- HfPbSi2O8 in I-4m2: PBE volume 11.5 Å³/atom
- Sr2TiMoO6 in I4/m: PBE volume 12.5 Å³/atom
- PbSiGe2 in P-4m2, -1% biaxial strain in the (001) plane: PET-MAD-S 1.6 (machine-learned potential) volume 26.0 Å³/atom
- ordered Ge<sub>0.75</sub>Si<sub>0.25</sub>O<sub>2</sub> in Cmmm, (001) biaxial strain, ε = +1%: PBEsol volume 9.1 Å³/atom
- ordered Sn<sub>0.5</sub>Si<sub>0.5</sub>O<sub>2</sub> in P2<sub>1</sub>, P = 7.5 GPa: PBEsol volume 11.4 Å³/atom
- Mn in Fmmm, P = 20 GPa: PBE volume 10.3 Å³/atom [measured: Mn (I-43m) at ambient pressure: volume = 12.21 Å³/atom (298 K, diffraction)]
- BiSbGa<sub>2</sub>Te<sub>6</sub> in Pm: PBE+D3(BJ) volume 29.1 Å³/atom
- Pb<sub>4</sub>MnS<sub>2</sub>Te<sub>3</sub> in C2/m, (001) biaxial strain, ε = +3%: PBEsol volume 29.6 Å³/atom
- Ti<sub>5</sub>RuAl<sub>10</sub> in P4mm: PET-OMat-S (machine-learned potential) volume 15.7 Å³/atom
- ordered Mg<sub>0.5</sub>Zn<sub>0.5</sub>O in P3m1, P = 10 GPa: PBEsol volume 11.1 Å³/atom
- InOBr in Pmmn: PET-OMat-S+D3(BJ) (machine-learned potential) volume 21.7 Å³/atom
- MgSn2ZnO4 in Pmmm: MACE-MPA-0 (machine-learned potential) volume 13.7 Å³/atom